{"formula": "HfAu2In", "sg": "Fm-3m", "xc": "vdW-DF2", "mean atomic volume [Å³ per atom]": 21.5, "observed": "volume 17.28 Å³/atom (diffraction)"}
{"formula": "TaNi5", "sg": "Cmmm", "xc": "rev-vdW-DF2", "heat of formation [eV/atom]": -0.25}
{"formula": "Zr2Zn2Ag2InAl", "sg": "P-4m2", "xc": "DFT (PBEsol)", "heat of formation [eV/atom]": -0.16}
{"formula": "Ba3SSe2", "sg": "P-3m1", "xc": "DFT-LDA", "remark": "without LO-TO splitting", "ω_max(Γ) [cm-1]": 209}
{"formula": "MgCd2S2Se", "sg": "I-4m2", "case": "+1.6% isotropic strain within the (001) plane", "xc": "r2SCAN meta-GGA", "calculated bandgap energy [eV]": 1.89}
{"formula": "Sc2Pd3In2", "sg": "R-3m", "xc": "MACE-MPA-0 (machine-learned potential)", "heat of formation [eV/atom]": -0.73}
{"formula": "RuPSe", "sg": "P2_1/c", "xc": "PET-OMAD-S (machine-learned potential)", "compression modulus [GPa]": 158}
{"formula": "Mn3HgTe4", "sg": "R3m", "xc": "AM05", "remark": "not the ground state; doubtful: it includes the strain energy of another functional's geometry", "heat of formation [eV/atom]": 0.06}
{"formula": "SnPtS2Se2", "sg": "P-3m1", "case": "+2% isotropic strain within the (0001) plane", "xc": "HISS", "calculated Eg^dir [eV]": 1.694}
{"formula": "Cu2CdSiS2Te2", "sg": "C2", "xc": "DFT (PBEsol)", "remark": "doubtful", "direction-averaged optical dielectric constant": 10.63, "long-wavelength refractive index n∞ averaged over polarisation directions": 3.260}
{"formula": "epsilon-Au3In", "case": "under 3 GPa", "xc": "PET-OMAD-S (machine-learned potential)", "lowest zone-center optical phonon frequency (negative if imaginary) [cm-1]": 39.00}
{"formula": "CdHgC4N4Se3S", "sg": "P1", "xc": "DFT (PBEsol)", "heat of formation [eV/atom]": 0.28}